Computed values

Ba2HgS5 (Pnma) by r²SCANh → E_f -1.39 eV/atom
SrHfO3 (Pnma) by LDA → E_f -3.71 eV/atom; vs experiment: formation enthalpy = -1784 kJ/mol (298 K, Kubaschewski's thermochemical tables)
B2S3-I by GGA-PBE (remark: it relaxed far from the starting structure) → E_f -0.43 eV/atom; vs experiment: formation enthalpy = -60.3 kcal/mol (298.15 K, crystalline)
ZB GaAs by OFR2 → E_f -0.40 eV/atom; vs experiment: formation enthalpy = -17 kcal/mol (298 K)